Calculated properties

Formula; Symmetry; Case; observed; Theory; Lowest direct r2SCAN+G0W0 bandgap [eV]; Difference between the direct and fundamental band gaps (G0W0 from r2SCAN) [eV]
Sr2Ti3Nb4O18; P2_1/c; -; -; G₀W₀@r2SCAN; 4.75; 0.08
ordered ZnTe0.5S0.5; I-42d; start: r²SCAN; -; G₀W₀@r2SCAN; 2.88; 0.00
ilmenite-type LiAsO3; R-3; start: r²SCAN; -; G₀W₀@r2SCAN; 7.13; 0.25
PbLa2Se4; I-42d; start: r²SCAN; PbLa2Se4 (I-43d): band gap 1.26 eV (p-type); G₀W₀@r2SCAN; 2.59; 0.08
cubic perovskite BaSnO3; -; start: r²SCAN; smallest direct gap 3.57 eV (cubic perovskite, single crystal, 300 K, STEM-EELS); G₀W₀@r2SCAN; 3.57; 0.46
MgZnTeSe; R3m; start: r²SCAN; -; G₀W₀@r2SCAN; 3.08; 0.00
CdZnSi2As4; I-4; start: r²SCAN; -; G₀W₀@r2SCAN; 1.79; 0.00
Cd2In2S5; R3m; start: r²SCAN; -; G₀W₀@r2SCAN; 1.44; 0.00
orthorhombic GeS; Pnma; start: r²SCAN; smallest direct gap 1.59 eV (single crystal, 295 K, photoreflectance); G₀W₀@r2SCAN; 1.87; 0.16
AgMgGaSe3; C222_1; start: r²SCAN; -; G₀W₀@r2SCAN; 2.34; 0.00
CsLaZnTe3; Cmcm; start: r²SCAN; band gap 2.12 eV (orthorhombic, approximate); G₀W₀@r2SCAN; 2.71; 0.00
Zr5Ti7O24; Pc; start: r²SCAN; -; G₀W₀@r2SCAN; 5.05; 0.01
Ag2ZnGeTe4; I-4; start: r²SCAN; -; G₀W₀@r2SCAN; 0.84; 0.00
Sc4Hf3O12; P-1; start: r²SCAN; -; G₀W₀@r2SCAN; 6.75; 0.04
ecandrewsite (ZnTiO3); -; start: r²SCAN; band gap 3.06 eV; G₀W₀@r2SCAN; 5.18; 0.02
ScIn3Se6; R3; start: r²SCAN; -; G₀W₀@r2SCAN; 1.41; 0.12
LuBiO4; P2/c; start: r²SCAN; -; G₀W₀@r2SCAN; 2.10; 0.05
Li3CuO3; P4_2/mnm; start: r²SCAN; -; G₀W₀@r2SCAN; 3.36; 0.08
In2AlP3; I-4m2; start: r²SCAN; -; G₀W₀@r2SCAN; 2.23; 0.00
wurtzite CdTe; -; start: r²SCAN; CdTe (P63mc): band gap 1.47 eV (film, UV-Vis absorption); G₀W₀@r2SCAN; 1.85; 0.00
ordered Sb2Te1.5Se1.5; Cm; start: r²SCAN; -; G₀W₀@r2SCAN; 0.10; 0.00
Cs2Li2P2Se6; C2/m; start: r²SCAN; -; G₀W₀@r2SCAN; 3.53; 0.14
BaMg2O3; Immm; start: r²SCAN; -; G₀W₀@r2SCAN; 5.85; 0.22
Zn2SnGeN4; Pmn2_1; start: r²SCAN; -; G₀W₀@r2SCAN; 2.05; 0.00